DFT results

CsCl-type CsAu (#221)
functional: DFT (PBEsol)
unit-cell parameter a: 4.164 angstrom
experimental value: a = 4.262 Å (diffraction)

CrF2 (P21/c)
functional: PBE+U
unit-cell parameter a: 3.652 angstrom
b-axis length: 4.758 angstrom
lattice constant c: 5.605 angstrom
lattice angle β: 121.13 °
experimental value: a = 3.513, b = 4.713, c = 5.565 Å (293 K, powder XRD, on the paper's own axes)

alpha-alane (AlH3)
functional: PBE0
unit-cell parameter a: 4.415 angstrom
lattice constant c: 11.752 angstrom
experimental value: a = 4.449, c = 11.804 Å (powder)

NbSbO4 (Pna21)
functional: DFT (LDA)
unit-cell parameter a: 5.480 angstrom
b-axis length: 4.863 angstrom
lattice constant c: 11.691 angstrom
experimental value: a = 5.557, b = 4.932, c = 11.795 Å (diffraction, on the paper's own axes)

MgB4 (Pnma)
functional: SCAN
unit-cell parameter a: 5.466 angstrom
b-axis length: 4.367 angstrom
lattice constant c: 7.385 angstrom
experimental value: a = 5.464, b = 4.428, c = 7.472 Å (diffraction, on the paper's own axes)

Si2ON2 (#36)
functional: BLYP
unit-cell parameter a: 8.989 angstrom
b-axis length: 5.581 angstrom
lattice constant c: 4.931 angstrom
experimental value: a = 8.872, b = 5.492, c = 4.849 Å (diffraction, on the paper's own axes)

C14 LaOs2
functional: HSE06+D3
unit-cell parameter a: 5.237 angstrom
lattice constant c: 9.211 angstrom
experimental value: a = 5.419, c = 9.083 Å (MgZn2 type (C14))

Heusler Mn2VAl
functional: HSE06+D3
unit-cell parameter a: 6.111 angstrom
experimental value: a = 5.897 Å

RbAg2SbS4 (P3221)
functional: PBE+D3
unit-cell parameter a: 6.609 angstrom
lattice constant c: 16.611 angstrom
experimental value: a = 6.63, c = 16.7 Å (diffraction)

SrHI3O9 (#14)
functional: BEEF-vdW
unit-cell parameter a: 7.336 angstrom
b-axis length: 16.672 angstrom
lattice constant c: 7.594 angstrom
lattice angle β: 92.48 °

Fe2P (P-62m)
functional: vdW-DF3-opt2
unit-cell parameter a: 5.693 angstrom
lattice constant c: 3.452 angstrom
experimental value: a = 5.864, c = 3.46 Å (C22 type, X-ray diffraction)

LuNi (#62)
functional: DFT (r2SCAN)
unit-cell parameter a: 6.919 angstrom
b-axis length: 4.011 angstrom
lattice constant c: 5.310 angstrom

Pr3Ga3Ge2O10S3 (P-62c)
functional: revPBE
unit-cell parameter a: 10.309 angstrom
lattice constant c: 7.516 angstrom

inverse spinel NiFe2O4 (#74)
functional: B3LYP
unit-cell parameter a: 5.956 angstrom
b-axis length: 5.944 angstrom
lattice constant c: 8.373 angstrom

Ba3Gd2P4S16 (#60)
functional: revPBE
unit-cell parameter a: 19.825 angstrom
b-axis length: 10.633 angstrom
lattice constant c: 13.068 angstrom
experimental value: a = 19.127, b = 10.28, c = 12.648 Å (293 K, diffraction, on the paper's own axes)

KSi2P3 (#15)
functional: r2SCANh
unit-cell parameter a: 10.167 angstrom
b-axis length: 10.166 angstrom
lattice constant c: 21.119 angstrom
lattice angle β: 96.93 °

YAu3 (#59)
functional: vdW-DF2
unit-cell parameter a: 5.172 angstrom
b-axis length: 6.666 angstrom
lattice constant c: 5.274 angstrom

jeppeite (K2Ti6O13) (#12)
functional: vdW-DF2
unit-cell parameter a: 15.950 angstrom
b-axis length: 3.840 angstrom
lattice constant c: 9.382 angstrom
lattice angle β: 100.13 °

tremolite (Ca2Mg5Si8O22(OH)2)
functional: r2SCAN+D4
unit-cell parameter a: 9.798 angstrom
b-axis length: 17.985 angstrom
lattice constant c: 5.265 angstrom
lattice angle β: 104.83 °

LiEuPSe4 (#40)
functional: rev-vdW-DF2
unit-cell parameter a: 9.736 angstrom
b-axis length: 9.819 angstrom
lattice constant c: 7.296 angstrom
experimental value: a = 10.559, b = 10.415, c = 6.492 Å (crystal structure refinement, on the paper's own axes)

chalcopyrite ZnGeP2 (#122)
functional: rVV10
unit-cell parameter a: 5.525 angstrom
lattice constant c: 10.902 angstrom
experimental value: a = 5.46, c = 10.75 Å (CuFeS2 type)

LuAu2 (#139)
functional: PBE+D3
unit-cell parameter a: 3.627 angstrom
lattice constant c: 8.897 angstrom
experimental value: a = 3.623, c = 8.875 Å (MoSi2 type)

tetragonal BiOBr
functional: vdW-DF-cx
unit-cell parameter a: 3.926 angstrom
lattice constant c: 8.083 angstrom
experimental value: a = 3.915, c = 8.076 Å (tetragonal)

post-perovskite CaPtO3
functional: r2SCANh
unit-cell parameter a: 3.124 angstrom
b-axis length: 9.893 angstrom
lattice constant c: 7.322 angstrom
experimental value: a = 3.126, b = 9.92, c = 7.351 Å (diffraction, on the paper's own axes)